Na3As-type K3As (P6_3/mmc) by PET-OMAD-S (machine-learned potential) => bulk modulus 13 GPa
TaN (P6_3/mmc) by GGA-PBEsol => density 15.51 g/cm³, mean NN distance 2.196 Å, lattice parameter a 2.943 Å, lattice parameter c 5.567 Å, mean Ta-site bond distance (CN = 6) 2.196 Å [experimental value: a = 3.048, c = 4.918 Å (diffraction); TaN (hexagonal, P-62m): density 14.36 g/cm³ (theoretical (X-ray) density)]